Crystal; Symmetry; System; Functional; Volume [Å³ per atom]; observed
Ir4Ni2Ge3; Amm2; -; GGA-PBE; 13.9; -
CsBe2BO3F2; R32; -; GGA-PBE; 14.2; volume = 13.58 Å³/atom (293 K, diffraction)
Ti3Ta3Ru4Cu2; P-3m1; -2.4% biaxial strain in the (0001) plane; GGA-PBE; 14.8; -
Cr2SSe; P4mm; -; PBE+D3(BJ); 17.0; -
DyAl; #221; -; r²SCAN; 23.4; -
Co2PtNiSi4; Pm; -; GGA-PBE; 12.9; -
tetragonal tin(II) oxide; -; (001) biaxial strain, ε = -2.25%; PBE+D3; 18.1; unstrained SnO (P4/nmm): volume = 17.48 Å³/atom (diffraction)
Ba2ZrTiO6; #123; uniaxial [001] strain of +1%; GGA-PBEsol; 13.6; -